{"formula": "orthorhombic Cu2GeTe3", "sg": "Imm2", "case": "+1% biaxial strain in the (010) plane", "xc": "r2SCAN+SOC", "volume [Å3/atom]": 27.2}
{"formula": "orthorhombic Zn4SeTe3", "sg": "Pmm2", "xc": "N12", "volume [Å3/atom]": 26.7}
{"formula": "Pd5PtCu2", "sg": "I4/mmm", "xc": "HSE", "volume [Å3/atom]": 14.2}
{"formula": "cubic Nb6RuAu", "sg": "Pm-3", "xc": "rSCAN", "volume [Å3/atom]": 17.3}
{"formula": "trigonal PbMn2O6", "sg": "P-31m", "xc": "GGA-PBEsol", "remark": "not the ground state", "volume [Å3/atom]": 10.8}
{"formula": "famatinite Cu3SbS4", "case": "+1.6% biaxial strain in the (100) plane", "xc": "PET-MAD-S 1.6 (machine-learned potential)", "volume [Å3/atom]": 19.6, "measured": "unstrained Cu3SbS4 (I-42m): volume 19.49 Å³/atom (diffraction)"}
{"formula": "HgPb3S4", "sg": "P-43m", "xc": "PET-OMAD-S (machine-learned potential)", "volume [Å3/atom]": 32.2}
{"formula": "monoclinic Cs3RbAuI2Cl", "sg": "Pm", "xc": "PET-OMat-S (machine-learned potential)", "volume [Å3/atom]": 52.1}